Ca₆O₈Zr in No. 225 / r2SCAN / formation energy from the elements: -3.33 eV/atom
zirconium nitride fluoride (ZrNF) in No. 14 / r2SCAN / V/N: 12.7 Å³/atom
O₈ReTi₃ in No. 10 / r2SCAN / net magnetic moment μ: 0.00 μB/atom
Sr2PtIn2As3 in P-6m2, (10-10) surface / r2SCAN / surface energy σ: 0.79 J/m²
AsGaSi in No. 92 / r2SCANh / calculated minimum direct band gap: 1.96 eV / volumetric mass density: 4.26 g/cm^3
Bi₂KMg₂ in No. 139 / r2SCAN+rVV10 / V/N: 31.7 Å³/atom
thionyl fluoride (SOF₂) in No. 29 / HSE06+D3 / calculated minimum direct band gap: 7.33 eV / volumetric mass density: 2.05 g/cm^3 / energy relative to the most stable decomposition products: 5 meV atom⁻¹
F₄In₂O₂Zn in No. 136 / r2SCAN+rVV10 (remark: or more) / highest hole effective mass in any crystal direction: 50 m_0
CuGePa in No. 194 / r2SCAN, from the Fermi surface / average plasma frequency: 1.33 eV
PrS₆Sb₃ in No. 11 / at 0 K, the Pockels tensor / maximum r_ij^S: 0.00 pm/V / maximum clamped electro-optic figure of merit n³r/ε (ε along the field): 0.00 pm/V / maximum n³r (clamped): 0.00 pm/V
α-trititanium pentoxide / r2SCAN / volumetric mass density: 4.02 g/cm^3 / energy relative to the most stable decomposition products: 5 meV atom⁻¹ / density of states at the Fermi level: 0.33 per eV per atom [measured: Ti3O5 (monoclinic, C2/m): density = 4.24 g/cm³ (theoretical density)]
Ag₂CdGeTe₄ in No. 82 / HSE06 / calculated bandgap energy: 0.79 eV
KO₈Re₂Tl(100) surface in No. 1, another cut / r2SCAN / surface energy σ: 0.16 J/m²
GaBi3 in R-3m / r2SCAN+rVV10 / formation energy from the elements: 0.10 eV/atom
CaNd3Te4 in Pm-3m / r2SCAN / lowest plasma energy E_p over electric-field directions: 4.90 eV / second-highest principal plasma energy divided by the highest: 1 / solar absorptance α_s (flat surface): 51 % / luminous transmittance in daylight (200 nm film): 12 % / localised surface plasmon Q factor (−ε_1/ε_2) for 555 nm light: 0.00 / reflectivity at 555 nm: 7 %
C₃Nb₄O₂ in No. 8 / r2SCAN / net magnetic moment μ: 0.00 μB/atom
α-molybdenum trioxide in No. 62 / G0W0 with the Bethe-Salpeter equation (from r2SCAN) / lowest direct excitonic transition energy from G₀W₀ and the Bethe–Salpeter equation: 3.65 eV / E_b (lowest singlet exciton, G0W0 QP levels): 0.96 eV
Ag₂MgTe₂ in No. 166 / HSE06+D3 / V/N: 23.8 Å³/atom
Lu2HfO5 in Cmcm / PBE0 / calculated bandgap energy: 6.43 eV
InAl4Sb5 in I-4, carriers: holes / a model fitted to full electron-phonon transport (PBEsol, on bands fitted to HSE06's, with spin-orbit coupling) / p-type PF_max (averaged over directions, model fitted to full electron-phonon matrix elements): 25 μW/(cm K²)
SeTe₈ in No. 5 / r2SCAN / formation energy from the elements: 0.00 eV/atom
ordered Mg₀.₅Zn₀.₅F₂ in No. 119 / DD-r2SCANH with spin-orbit coupling / difference between the lowest direct and fundamental band gaps (E_dir − E_g) in DD-r2SCANH: 1.13 eV
post-perovskite ferric oxide / r2SCAN+U / V/N: 9.6 Å³/atom [measured: Fe2O3 (R-3c): volume = 10.06 Å³/atom (diffraction)]
Ga₃Pt₁₀Zn₇ in No. 25 / r2SCAN / formation energy from the elements: -0.62 eV/atom